Computed values

Q: What does r2SCAN+rVV10 give for Ba1 Li1 P1 (P63/mmc, no. 194) (remark: without LO-TO splitting)?
A: The highest zone-center phonon frequency is 357 cm⁻¹.

Q: What does r2SCAN give for cubic Cu3N (remark: without LO-TO splitting)?
A: The highest zone-center phonon frequency is 668 cm⁻¹.
In the lab, Cu3N (cubic anti-ReO3, Pm-3m) shows a highest zone-centre phonon of 629.1 cm⁻¹ (film, FTIR reflectivity and transmissivity).

Q: What does r2SCAN give for ScGeF7 (P21/m) (remark: has imaginary modes; without LO-TO splitting)?
A: The highest zone-center phonon frequency is 697 cm⁻¹.

Task: estimate the r2SCAN result for B4 Cu1 Lu2 O10 (P21/c, no. 14) (remark: without LO-TO splitting).
Answer: highest zone-center phonon frequency 1122 cm⁻¹

Task: estimate the r2SCAN result for Bi2 Mg1 O6 Pt1 (P21/c, no. 14) (remark: without LO-TO splitting).
Answer: highest zone-center phonon frequency 639 cm⁻¹

Q: What does r2SCAN+rVV10 give for As1 Cu2 K4 Sb1 (Amm2, no. 38) (remark: without LO-TO splitting)?
A: The highest zone-center phonon frequency is 279 cm⁻¹.

Q: What does r2SCAN give for Sr2MnS3 (Pnma) (remark: without LO-TO splitting)?
A: The highest zone-center phonon frequency is 335 cm⁻¹.

Task: estimate the r2SCAN result for Cl1 Lu1 O3 Se1 (Pnma, no. 62) (remark: without LO-TO splitting).
Answer: highest zone-center phonon frequency 878 cm⁻¹

Q: What does r2SCAN give for Ba3 Ca2 O12 Sr1 W2 (P1, no. 1) (remark: without LO-TO splitting)?
A: The highest zone-center phonon frequency is 827 cm⁻¹.

Task: estimate the r2SCAN+rVV10 result for Au2 Ba1 Ge1 S2 Te2 (C2, no. 5) (remark: without LO-TO splitting).
Answer: highest zone-center phonon frequency 358 cm⁻¹

Q: What does r2SCAN give for Na8CeSi6O18 (R-3m) (remark: has imaginary modes; without LO-TO splitting)?
A: The highest zone-center phonon frequency is 1113 cm⁻¹.

Q: What does r2SCAN give for NaTaN2 (R-3m) (remark: has imaginary modes; without LO-TO splitting)?
A: The highest zone-center phonon frequency is 679 cm⁻¹.

Q: What does r2SCAN give for Mg2 O8 Ti3 (P63mc, no. 186) (remark: has imaginary modes; without LO-TO splitting)?
A: The highest zone-center phonon frequency is 734 cm⁻¹.

Q: What does r2SCAN give for LiRuF6 (R-3) (remark: without LO-TO splitting)?
A: The highest zone-center phonon frequency is 663 cm⁻¹.

Q: What does r2SCAN+U give for As2 Ba1 Cr1 O8 (C2/m, no. 12) (remark: without LO-TO splitting)?
A: The highest zone-center phonon frequency is 908 cm⁻¹.

Task: estimate the r2SCAN+U result for PbFeGe3O7(OH)2·H2O (P21/m, no. 11) (remark: without LO-TO splitting).
Answer: highest zone-center phonon frequency 3508 cm⁻¹

Task: estimate the r2SCAN result for Mn2Au (I4/mmm) (remark: without LO-TO splitting).
Answer: highest zone-center phonon frequency 220 cm⁻¹

Q: What does r2SCAN give for Ce1 O3 Rb2 (C2/m, no. 12) (remark: without LO-TO splitting)?
A: The highest zone-center phonon frequency is 515 cm⁻¹.

Task: estimate the r2SCAN result for C2 La1 Li1 O6 (C2/c, no. 15) (remark: without LO-TO splitting).
Answer: highest zone-center phonon frequency 1517 cm⁻¹

Q: What does PBEsol+U give for Ag3FeF8 (P1) (remark: without LO-TO splitting)?
A: The highest zone-center phonon frequency is 513 cm⁻¹.

Q: What does r2SCAN+rVV10 give for Rb4 Si1 Te4 (P42/nmc, no. 137) (remark: without LO-TO splitting)?
A: The highest zone-center phonon frequency is 342 cm⁻¹.

Q: What does r2SCAN give for α-AlF3 (remark: without LO-TO splitting)?
A: The highest zone-center phonon frequency is 700 cm⁻¹.

Q: What does r2SCAN give for Sc2O2S (P63/mmc) (remark: without LO-TO splitting)?
A: The highest zone-center phonon frequency is 623 cm⁻¹.

Task: estimate the r2SCAN+rVV10 result for MgMn3Se4 (Pmn21) (remark: without LO-TO splitting).
Answer: highest zone-center phonon frequency 284 cm⁻¹